Simulation summary

With r²SCAN, we obtain for SrPb3O6 (space group R3) a calculated band gap of 0.60 eV.
Calculations on CsTlCl2 (space group Pm) with r²SCAN yield a calculated band gap of 3.22 eV.
Calculations on Mg2ZnAs2 (space group I-42d) with HSE yield a calculated band gap of 1.68 eV.
With HSE, we obtain for Ba5Au2O8 (space group I4/mmm) a calculated band gap of 2.85 eV.
Calculations on mercurous tungstate (Hg2WO4) (space group I222) with HSE yield a calculated band gap of 2.89 eV.
With HSE, we obtain for RbClO4 (space group F-43m) a calculated band gap of 7.13 eV.
Calculations on Li2HgAl (space group P4/mmm) with r²SCAN yield a calculated band gap of 0.00 eV.
Calculations on RbAgF6 (space group R-3) with DD-r2SCANH with spin-orbit coupling yield a calculated band gap of 5.92 eV.
When SrO (Fm-3m) is measured, the band gap is 5.7 eV. With HSE, we obtain for rock-salt strontium oxide (space group Fm-3m) a calculated band gap of 4.79 eV.
Calculations on LiEr3SiS7 (space group P63) with HSE (remark: 4f levels left out) yield a calculated band gap of 3.39 eV.
With DD-r2SCANH with spin-orbit coupling, we obtain for K2PbIn2O6 (space group C2/m) a calculated band gap of 4.34 eV.
Calculations on Li2HgPd2O4 (space group C2/m) with r²SCAN yield a calculated band gap of 1.08 eV.